Q: What does DFT (PBEsol) give for distrontium rhodate (#139) (at a pressure of 5 GPa)?
A: The relative volume change is -3.232 %.

Task: estimate the MACE-MPA-0 (machine-learned potential) result for MgZn4SnO6 (P3m1) (remark: without LO-TO splitting).
Answer: ω_max(Γ) 545 1/cm

Task: estimate the CHGNet 0.3.0 (machine-learned potential) result for BaMnGe (P4/nmm) (-0.8% biaxial strain in the (001) plane).
Answer: volume 30 A^3/atom
As measured, unstrained BaMnGe (P4/nmm) has a volume of 26.73 Å³/atom (diffraction).

Q: What does HSE06 hybrid DFT give for a sheet of MgCl2?
A: The calculated min. direct gap is 7.303 eV.

Task: estimate the HSE06 hybrid DFT result for an isolated sheet of Ga2PSbSe6.
Answer: calculated band gap 1.4 eV

Q: What does DFT (PBEsol) give for ordered In0.25Ga0.625Al0.125N (#8) (+4.5% (100) biaxial strain, out-of-plane dimension fixed)?
A: The hole effective mass m_h* harmonically averaged over directions is 0.301 m0, the strain energy E_s is 57.34 meV atom⁻¹ and the direction-averaged in-plane stress σ_ip (positive for tension) is 15.30 GPa.

Q: What does DFT (PBEsol) give for FScTe3Zn2 (#187)?
A: The volume is 21 A^3/atom.

Q: What does DFT-LDA give for NbSi3C2Ge2 (P3m1) (remark: doubtful: it includes the strain energy of another functional's geometry)?
A: The ΔE_f is 0.2 eV atom⁻¹.

Q: What does r2SCAN meta-GGA give for Ca2N2Zn (#139) (+2.4% uniaxial strain parallel to [110])?
A: The strain energy E_s is 3.703 meV atom⁻¹ and the longitudinal stress in uniaxial tension (+) or compression (−) is 2.981 GPa.

Q: What does r2SCAN meta-GGA give for sodium scandium tetrafluoride (#174) (remark: doubtful)?
A: The hole effective mass m_h* harmonically averaged over directions is 5.748 m0.

Q: What does PET-MAD-S 1.6 (machine-learned potential) give for BaClGe2Hf (#9) (+2.4% uniaxial strain parallel to [100])?
A: The volume is 26 A^3/atom.

Task: estimate the DFT-LDA result for an isolated sheet of HfSeTe (remark: doubtful).
Answer: CBM depth below vacuum 5.4 eV

Q: What does B3LYP give for BiGeS7Sb3 (#156)?
A: The calculated band gap is 1.4 eV.

Task: estimate the DFT (PBEsol) result for AgCl2Na (#166) (remark: without LO-TO splitting).
Answer: ω_max(Γ) 186 1/cm

Q: What does MACE-MPA-0+D3(BJ) (machine-learned potential) give for CuGa2InO4 (#187) (biaxially strained by +0.8% in the (10-10) plane)?
A: The strain energy E_s is 1.449 meV atom⁻¹ and the direction-averaged in-plane stress σ_ip (positive for tension) is 2.347 GPa.

Task: estimate the r2SCAN+rVV10 result for silicon carbide (#187) (biaxially strained by +1.2% in the (0001) plane).
Answer: calculated band gap 1.9 eV
In experiments on unstrained SiC (phase not stated), the band gap is 3.2 eV.

Q: What does MACE-MPA-0 (machine-learned potential) give for HfN6Ti3Zr2 (#8)?
A: The volume is 11 A^3/atom.

Task: estimate the r2SCAN meta-GGA result for Hf3O10Sr4 (#139) (lattice fixed to that of Sr4Ti3O10).
Answer: calculated min. direct gap 4.411 eV

Task: estimate the DFT (PBE) result for ZnSiO3 (Imm2) (-1% uniaxial strain along [010]).
Answer: electron band mass 0.32 m0

Task: estimate the DFT (PBEsol) result for strontium gallium tantalate (#87).
Answer: volume 12 A^3/atom
Experiment gives it a volume of 12.27 Å³/atom (298 K, diffraction).

Q: What does DFT (PBE) give for Ge3Pd3PtSi (#6) (biaxially strained by -2% in the (001) plane)?
A: The volume is 16 A^3/atom.

Task: estimate the DFT (PBE) result for Co3NiSi8 (#65) (biaxially strained by -0.8% in the (010) plane).
Answer: d_max from Co to its first coordination shell 2.324 Å and strain along the (010) plane normal 1.016 %

Task: estimate the DFT (PBEsol) result for TiVCN (P4/mmm) (+3% uniaxial strain along [001]).
Answer: density of electronic states g(E) within roughly 0.2 eV on either side of the Fermi level 0.548 states/eV per atom, mean Fermi speed 4.740 10⁵ m/s and longitudinal stress in uniaxial tension (+) or compression (−) 16.96 GPa

Task: estimate the MACE-MPA-0 (machine-learned potential) result for ordered MgS0.5Se0.5 (#166).
Answer: Hill-averaged shear modulus G_H 45.17 GPa, Hill-averaged Young's modulus 111.1 GPa, C11 129.5 GPa, C12 39.11 GPa, C13 37.44 GPa and C33 130.8 GPa

Task: estimate the PET-OMat-S (machine-learned potential) result for MnFe4 (I4/mmm).
Answer: volume 11 A^3/atom

Q: What does GFN1-xTB (tight binding) give for NbS4W (#187) (+4.5% (0001) biaxial strain, out-of-plane dimension fixed)?
A: The density of electronic states g(E) within roughly 0.2 eV on either side of the Fermi level is 0.817 states/eV per atom, the strain energy E_s is 38.77 meV atom⁻¹ and the direction-averaged in-plane stress σ_ip (positive for tension) is 7.426 GPa.

Q: What does DFT (PBEsol) give for scandium phosphate (#82) (+2.4% (001) biaxial strain, out-of-plane dimension fixed) (remark: doubtful)?
A: The electron band mass is 7.32 m0.

Q: What does DFT (PBEsol) give for MoWO4 (Cmmm)?
A: The volume is 11 A^3/atom.

Task: estimate the DFT (PBEsol) result for CFTSe (#121) (biaxially strained by +0.5% in the (001) plane).
Answer: volume 22 A^3/atom

Task: estimate the PBE0@PBE result for LiBiO3 (R-3c) (+2% biaxial strain in the (0001) plane, other dimensions held).
Answer: calculated min. direct gap 1.990 eV
In experiments on unstrained LiBiO3 (Pccn), the optical gap is 1.7 eV (diffuse reflectance).

Q: What does revPBE give for fcc cobalt?
A: The incompressibility is 196 GPa.
As measured, it has a bulk modulus of 187 GPa (fcc).

Task: estimate the HSE06+D3(BJ) result for scandium aluminate (#167).
Answer: calculated band gap 5.8 eV